HfZr3N4 (C2/m), -0.75% uniaxial strain along [100] by r2SCAN meta-GGA → first-shell N bond distance (max.) 2.317 Å, mean transverse strain ε_trans 0.216 %
PuAl3 (R-3m) by DFT-LDA (remark: not the ground state) → total magnetic moment per atom 1.3 Bohr magnetons per atom
3R-niobium disulfide, at 4 GPa by MS2 → reflectance at 589 nm 25.78 %, optical constant n at 589 nm 3.024, extinction coefficient k at 589 nm 0.327, optical constant n at 193 nm 1.912, extinction coefficient k at 193 nm 2.337
GaTlSeTe (P-6m2, no. 187) by MACE-MPA-0+D3(BJ) (machine-learned potential) (remark: without LO-TO splitting) → maximum zone-center phonon frequency (no LO-TO splitting) 258 cm⁻¹
C7H8S (P21, no. 4), +3.6% isotropic strain within the (010) plane by r²SCAN+D3(BJ) → electron effective mass 1.36 m₀
M'-type yttrium tantalate, [010], [001] shear strain component = +3.6% by HSE06 hybrid DFT → calculated band gap 5.8 eV [experiment: YTaO4 (P2/c): optical gap 5.1 eV (at an unstated temperature, from absorption and luminescence, on a powder)]
K4Cd4As2BiSb (I4mm, no. 107), (110) biaxial strain, ε_∥ = -3.6%, ε_⊥ = 0 by HSEsol → calculated minimum direct energy gap 0.523 eV
trinickel silicide (Pm-3m, no. 221) by HSE06 hybrid DFT → mean atomic volume 10 A^3/atom